compound & symmetry & case & expt. & functional & remark & result \\
\hline
titanite-type CaGe$_2$O$_5$ & C2/c & under 16 GPa pressure & - & GGA-PBEsol & - & calculated smallest direct gap 3.597 eV \\
NaCuSe & Cmme & -2% biaxial strain in the (001) plane & - & r²SCAN & doubtful: it relaxed to a cell whose proportions differ from the given one's by over 8% & calculated smallest direct gap 2.219 eV \\
La2YCu3O6 & C2/m & +3% biaxial strain in the (001) plane & - & HSE & - & calculated smallest direct gap 3.908 eV \\
CH3SiNO & Pnma & -2% biaxial strain in the (001) plane & - & HSE06+D3 & - & calculated smallest direct gap 7.203 eV; energy relative to the unstrained cell 0.721 meV/atom; mean in-plane stress, positive in tension -0.287 GPa \\
rhombohedral Ag$_3$TaS$_3$Te & R3m & - & - & M08-HX & - & calculated smallest direct gap 5.304 eV \\
trigonal calcium nitride & P-3m1 & - & Ca3N2 (α, anti-bixbyite, Ia-3): band gap = 1.55 eV & HSE & - & calculated smallest direct gap 2.896 eV \\
trigonal ZrN$_2$O$_6$F$_2$ & P-3m1 & - & - & HSE06+D3 & - & calculated smallest direct gap 4.608 eV \\
SNF & P-421c & at 2 GPa & - & GW (G₀W₀@r²SCAN) & - & calculated smallest direct gap 6.139 eV; median energy of the optical transitions 11.79 eV \\
monoclinic lead metastannate & C2/m & under 6 GPa pressure & PbSnO3 (Fd-3m) at ambient pressure: band gap = 2.8 eV (powder, UV-vis diffuse reflectance) & GGA-PBEsol & - & calculated smallest direct gap 2.020 eV \\
CuGaTi2O6 & R3 & - & - & vdW-DF-cx & - & calculated smallest direct gap 1.079 eV \\
CaCd2S3 & C2/m & on the lattice of CaMg2S3 & - & HSE & - & calculated smallest direct gap 2.858 eV; hole mass (harmonic mean over directions) 0.438 m_e; shear modulus (Hill average) 44.07 GPa; Young's modulus (Hill average) 116.2 GPa; Poisson's ratio (Hill average) 0.319; longitudinal speed of sound in a polycrystal 5.664 km/s \\
WS3 & Pbcn & - & - & DD-r²SCANH & - & calculated smallest direct gap 1.331 eV \\
CBrAs & R3m & - & - & r²SCAN+D3(BJ) & - & calculated smallest direct gap 3.192 eV \\
monoclinic TiSi$_2$O$_6$ & C2 & uniaxial strain ε = +2.4% along [010] & - & DFT-LDA & - & calculated smallest direct gap 4.526 eV \\
tetragonal CuIn$_4$AlTe$_8$ & P-42m & - & - & PBEsol+D3 & - & calculated smallest direct gap 0.361 eV \\
NiAs-type magnesium telluride & - & - & MgTe (F-43m): band gap = 3.5 eV (quoted in the Experimental column of Table 1) & GLLB-SC & - & calculated smallest direct gap 3.595 eV \\
tetragonal K$_5$PtCuO$_2$ & P4/mmm & - & - & sX-LDA & - & calculated smallest direct gap 0.862 eV \\
triclinic ZnGaAlSe$_2$TeS & P1 & - & - & TPSSh & - & calculated smallest direct gap 2.254 eV \\
Pb3HfMn2O9 & P-3m1 & - & - & HSE & - & calculated smallest direct gap 2.352 eV; largest spin moment on one atom 2.874 μB \\
tetragonal ordered Cs$_{0.5}$K$_{0.5}$MgSb$_{0.75}$As$_{0.25}$ & I4mm & - & - & DFT-LDA & - & calculated smallest direct gap 1.130 eV \\
Pb4GaTaO8 & Cmmm & at 2 GPa & - & r²SCAN & - & calculated smallest direct gap 2.131 eV \\
Hf4Te3Se5 & Pm & - & - & MS-B86bl & - & calculated smallest direct gap 0.258 eV \\
tetragonal Sr$_2$LuO$_3$F & P4/nmm & - & - & optPBE-vdW & - & calculated smallest direct gap 2.900 eV \\
zinc-blende aluminum nitride & - & - & AlN (F-43m): smallest direct gap = 5.93 eV (film, spectroscopic ellipsometry) & DD-PBE0 & - & calculated smallest direct gap 6.018 eV \\